Calculated properties

| formula | space group | case | experiment | method | result |
|---|---|---|---|---|---|
| rhombohedral BeZn$_4$Te$_5$ | R3m | Bi$_{\mathrm{Zn}}$ (site 3 of 4), 1 in every 16 substituted | - | r2SCAN | a-axis length 4.301 angstrom; lattice parameter c 52.87 angstrom; mean dopant-site bond length (CN = 4) 3.035 angstrom; relative change in volume per atom 3.022 % |
| monoclinic Zn$_6$S$_2$Se$_3$Te | Cm | - | - | r2SCAN | a-axis length 13.24 angstrom; b-axis length 3.999 angstrom; lattice parameter c 11.27 angstrom |
| chalcopyrite BeGeN$_2$ | - | - | - | HSE06 | a-axis length 4.166 angstrom; lattice parameter c 8.417 angstrom; ρ$_{calc}$ 4.985 g cm⁻³; mean nearest-neighbor separation 1.790 angstrom; shortest interatomic contact 1.769 angstrom |
| tetragonal Ta$_4$Mo$_3$ | I4/mmm | Hf$_{\mathrm{Ta}}$ (14-fold site), 1 in every 20 substituted | - | r2SCAN | a-axis length 3.230 angstrom; lattice parameter c 22.68 angstrom; mean dopant-site bond length (CN = 14) 3.021 angstrom; relative change in volume per atom 0.527 % |
| Pt8Cu | I4/mmm | Ni substituting for Pt (next to 2 Cu and 10 Pt), 6.25% Ni | - | PBEsol | a-axis length 8.187 angstrom; lattice parameter c 3.876 angstrom; mean dopant-site bond length (CN = 12) 2.696 angstrom; relative change in volume per atom -1.575 % |
| Ta$_4$SnC$_2$P | - | thin (11$\bar{2}$0)-oriented layer, ~8 Å thick, indexed on the ordered crystal's axes | - | PBEsol | a-axis length 5.611 angstrom; b-axis length 12.62 angstrom; mean nearest-neighbor separation 2.266 angstrom; distance between the outermost atomic planes 6.886 angstrom |
| rhombohedral Sr$_2$YAsO$_6$ | R$\bar{3}$ | - | - | r2SCAN | a-axis length 5.697 angstrom; lattice parameter c 13.80 angstrom |
| rhombohedral Na$_3$SmBr$_6$ | R$\bar{3}$ | - | a = 7.408, c = 19.989 Å (single crystal, single-crystal XRD) | PBEsol | a-axis length 7.377 angstrom; lattice parameter c 20.22 angstrom |
| Sr4YTe5 | I4/m | - | - | r2SCAN | a-axis length 10.39 angstrom; lattice parameter c 6.578 angstrom; ρ$_{calc}$ 5.038 g cm⁻³; mean nearest-neighbor separation 3.211 angstrom; shortest interatomic contact 3.145 angstrom |
| tetragonal TiTaWRu | P4mm | Mn$_{\mathrm{Ti}}$, 1 in every 8 substituted | - | r2SCAN | a-axis length 3.145 angstrom; lattice parameter c 6.333 angstrom; mean dopant-site bond length (CN = 8) 2.711 angstrom; relative change in volume per atom -0.450 % |
| rhombohedral CuGePS | R3m | - | - | r2SCAN | a-axis length 3.748 angstrom; lattice parameter c 18.46 angstrom |
| tetragonal CaYPd$_6$ | P4/mmm | Sr$_{\mathrm{Ca}}$, 1 in every 4 substituted | - | r2SCAN | a-axis length 4.111 angstrom; lattice parameter c 8.214 angstrom; mean dopant-site bond length (CN = 12) 2.963 angstrom; relative change in volume per atom 1.101 % |